Q: What does HISS give for the lead magnesium tin sulfide Pb<sub>2</sub>MgSn<sub>2</sub>S<sub>5</sub> (R-3m, rhombohedral)?
A: The theoretical band gap is 0.44 eV.

Q: What does r2SCAN+SOC give for the zirconium nickel silicide ZrNiSi<sub>2</sub> (P4/nmm, tetragonal) (cell parameters taken from TiNiSi<sub>2</sub>)?
A: The theoretical band gap is 0.00 eV.

Task: estimate the HISS result for BiSbSe<sub>2</sub>Te (Cm, monoclinic).
Answer: theoretical band gap 0.70 eV
Experimentally, BiSbSe2Te (tetradymite solid solution, R-3m) has a band gap of 0.3 eV (77 K, scanning tunneling spectroscopy).

Task: estimate the SCAN result for Ru2AgNi (P4mm).
Answer: theoretical band gap 0.00 eV

Task: estimate the GGA-PBEsol result for zinc-blende MgSe (+1.2% (111) biaxial strain).
Answer: theoretical band gap 2.37 eV
Measurements on unstrained MgSe (zinc blende, F-43m) find a band gap of 4.05 eV (300 K).

Task: estimate the GGA-PBEsol result for the Sr-Rh-Sn compound SrRh<sub>3</sub>Sn<sub>2</sub> (P6mm, hexagonal).
Answer: theoretical band gap 0.00 eV

Task: estimate the DD-RSH-CAM result for Ca<sub>2</sub>TeO (P4/mmm, tetragonal).
Answer: theoretical band gap 2.99 eV

Q: What does GW (G₀W₀@HSE06) give for Ga7P2As2Sb3 (I-4m2)?
A: The theoretical band gap is 1.18 eV.

Q: What does HSE06+D3(BJ) give for ZrMo<sub>3</sub>S<sub>6</sub>Te<sub>2</sub> (P3m1, trigonal)?
A: The theoretical band gap is 0.00 eV.

Q: What does GLLB-SC give for 2H-AgAlO<sub>2</sub> (uniaxial [0001] strain of +2%)?
A: The theoretical band gap is 2.37 eV.
In the lab, unstrained AgAlO2 (Pna21) shows a band gap of 2.95 eV (powder).

Q: What does HSE give for the scandium gallium aluminum nitride ScGa<sub>2</sub>AlN<sub>4</sub> (P-4m2, tetragonal) (-1% (110) biaxial strain)?
A: The theoretical band gap is 3.52 eV.

Task: estimate the HSE result for NiAs-type BaO (P6<sub>3</sub>/mmc, hexagonal).
Answer: theoretical band gap 3.83 eV
In the lab, BaO (Fm-3m) shows a band gap of 4.2 eV (single crystal).